{"compound": "Sb2SeTe2", "space_group": "#160", "system": "-1% uniaxial deformation along [11-20]", "experiment": "unstrained Sb2SeTe2 (R-3m): volume = 30.32 Å³/atom (302 K, diffraction)", "method": "vdW-DF-cx", "atomic volume [Å³ per atom]": 30.8}
{"compound": "Ni2GeO4", "space_group": "Fd-3m", "system": "+0.8% biaxial strain in the (001) plane", "method": "rigid-ion Morse (force field)", "E_strain [meV atom⁻¹]": 1.097, "average in-plane stress (σxx + σyy)/2 (tensile > 0) [GPa]": 2.142}
{"compound": "PbZnNCl", "space_group": "P3m1", "system": "+1.5% biaxial strain in the (0001) plane", "method": "LDA", "mh* (harmonic average over directions) [m_0]": 1.183}
{"compound": "FePd3PtNi3", "space_group": "P-4m2", "system": "on the lattice of FeCo3PtNi3", "method": "PBEsol", "DOS near EF (about ±0.2 eV) [states/eV per atom]": 1.013, "DOS spin polarization near EF [%]": -33.69, "maximum spin magnetic moment on a single atom [μ_B]": 2.726}
{"compound": "hexagonal close-packed palladium", "system": "shear strain of +4.5% between the [1-100] and [0001] directions", "method": "PBEsol", "average nearest-neighbor distance ⟨dNN⟩ [angstrom]": 2.719, "shortest center-to-vertex distance in the Pd coordination polyhedron [angstrom]": 2.719, "distance from palladium to the furthest atom in its first coordination sphere [angstrom]": 2.838}
{"compound": "Ti2SnO6 (titanium tin oxide)", "space_group": "#21", "method": "GLLB-SC", "computed minimum direct energy gap [eV]": 6.136}
{"compound": "Cr3MnSe4", "space_group": "P2/m", "system": "+3.6% uniaxial strain along [100]", "method": "HSE06", "magnetic moment [μB/atom]": 0.12}
{"compound": "Mg2Sn3O8", "space_group": "P63mc", "method": "PBE", "computed minimum direct energy gap [eV]": 1.956}